C2H5NaO6P2Zn (P21/c): calculated and measured properties

Volume. Calculations give 10.5 Å³/atom with r²SCAN+rVV10. Measurements give 10.84 Å³/atom (293 K, diffraction).